First-principles data

[rSCAN] AsI3 (No. 173): calculated band gap = 2.20 eV [experiment: AsI3 (R-3): band gap = 2.31 eV (90 K, indirect, optical absorption)]
[PBEsol] Ga5AlP6 (P3m1), +1% uniaxial strain along [1-100]: calculated band gap = 1.18 eV
[PBE] InTe, sheet, on the lattice of InSe: calculated band gap = 1.20 eV
[PBE] PtPbCSn (No. 156), external pressure of 12 GPa: calculated band gap = 0.00 eV
[HSEsol] Bi2Sb2SeS2Te3, freestanding sheet: calculated band gap = 0.94 eV
[optB88-vdW] TaNbP2 (Imm2), Imm2 order with 17% unlike pairs: calculated band gap = 0.00 eV
[PBE0] TiZrO4 (No. 119): calculated band gap = 4.50 eV [experiment: TiZrO4 (alloy, Pbcn): band gap = 3.65 eV (diffuse reflectance at room temperature)]
[mBJ] wurtzite CdTe (No. 186), external pressure of 1.5 GPa: calculated band gap = 1.94 eV [experiment: CdTe (P63mc): band gap = 1.47 eV (film, UV-Vis absorption)]
[revPBE] Zr3Ti2N5 (C2/m), +4.5% shear strain between [001] and [010]: calculated band gap = 0.00 eV
[GW (G0W0 from PBE)] ScGe2SbSe5 (No. 156): calculated band gap = 0.90 eV
[PBE] Hf2SrBaO6 (No. 123), -2% equibiaxial strain in (001): calculated band gap = 3.60 eV
[LDA] TiHfSr3O7 (No. 107), under biaxial strain of +2.4% in the (001) plane, other dimensions fixed: calculated band gap = 1.67 eV
[LAK] WSb2 (No. 43), using the CrSb2 cell parameters: calculated band gap = 0.00 eV
[LDA] NbBi2Y4SbO14 (No. 12): calculated band gap = 2.03 eV
[HSE06@PBE] ZnBeSeTe (No. 156), +3% equibiaxial strain in (0001): calculated band gap = 2.10 eV
[r2SCAN] GeSi5 (No. 44), external pressure of 8 GPa: calculated band gap = 0.62 eV